DFT results

## K2CuNbSe4 (Fddd, No. 70)
an optimally tuned hybrid (PBE-based, with a spin-orbit correction) results
calculated E_g,dir − E_g,fund (OT hybrid functional): 0.20 eV

## Ba4Mo3O10 (Cmce, No. 64), spin-restricted
hybrid DFT (HSE06) results
enthalpy of formation: -2.34 eV/atom

## Ru15B24P (P3m1, No. 156)
DFT (r2SCAN) results
volume per atom: 9.4 Å^3/atom

## RbNa3Hg (P2_1/m, No. 11)
r²SCAN+rVV10 results
net magnetic moment μ: 0.00 μB/atom

## HoBiSe3 (Pnma)
hybrid DFT (HSE06) results
remark: 4f levels left out
calculated band gap E_g: 1.90 eV

## Gd2B4O9 (P-1)
r²SCAN, with faces that a learned potential relaxed and DFT didn't results
E_f (5 nm NP, from slabs relaxed by MLIP, not DFT): -2.986 eV/atom

## TaNb2B4 (Immm)
DFT-PBEsol results
ρ: 9.48 g cm⁻³
Fermi-level density of states: 0.28 per eV per atom

## In3AsS3 (Cm, No. 8)
hybrid DFT (HSE06) results
calculated band gap E_g: 1.73 eV

## MgFe48Sn15 (Fmm2, No. 42)
DFT (r2SCAN) results
bulk modulus B_0: 120 GPa

## AuIn31Sn16S16 (P1, No. 1)
r²SCAN+rVV10 results
net magnetic moment μ: 0.00 μB/atom

## Sr4Se3S (R-3m)
hybrid DFT (HSE06) results
calculated smallest direct band-gap energy E_g,dir: 3.70 eV
calculated energy gap including spin-orbit interaction: 2.96 eV

## Sc5Ge2Se2 (Cmce, No. 64)
r²SCAN+rVV10 results
bulk modulus B_0: 85 GPa

## In2Ti2O7 (C2/m, No. 12)
DFT (r2SCAN) results
r2SCAN electronic dielectric constant: 4.18

## β-ZrSb2
DFT (r2SCAN) results
volume per atom: 24.3 Å^3/atom
experimental value: ZrSb2 (Pnnm): volume 24.13 Å³/atom (diffraction)

## NiIr3 (I4/mmm, No. 139), dilute Yb impurity
DFT (r2SCAN) results
dissolution energy of ytterbium: -0.05 eV
enthalpy of solution of Yb at saturation: 2.13 eV
V(cell with one Yb solute) − V(pristine cell): 7.4 Å³

## NbAlB4 (P6/mmm)
r²SCAN+rVV10 results
volume per atom: 8.8 Å^3/atom

## Al2Ge2O7 (C2/c, No. 15)
hybrid DFT (HSE06) results
calculated smallest direct band-gap energy E_g,dir: 5.62 eV
calculated energy gap including spin-orbit interaction: 5.62 eV

## Ca8In3 (P-1, No. 2)
DFT (r2SCAN) results
volume per atom: 33.3 Å^3/atom

## Ba3In2O6 (I4/mmm, No. 139)
DFT (r2SCAN) results
r2SCAN electronic dielectric constant: 4.22

## Tl3ScSe3 (P21/m)
DFT (r2SCAN) results
ρ: 7.04 g cm⁻³
E_hull (compound itself excluded from the hull): -2 meV atom⁻¹
cohesive energy: 3.58 eV/atom

## NbGe(1 1 0) (P2_13, No. 198)
DFT (r2SCAN) results
surface energy: 1.67 J/m^2

## Fe2Ir3 (R-3m), (0001) surface
DFT (r2SCAN) results
r²SCAN adsorption energy of O: 0.69 eV
r²SCAN adsorption energy of N: -0.33 eV
E_ads(N) − E_ads(O) (r2SCAN): -1.016 eV

## CdZn3Te4 (P-43m)
G0W0 with spin-orbit coupling results
calculated band gap E_g: 2.00 eV

## Cd15Be8NbO24 (P1, No. 1)
DFT (r2SCAN) results
volume per atom: 12.2 Å^3/atom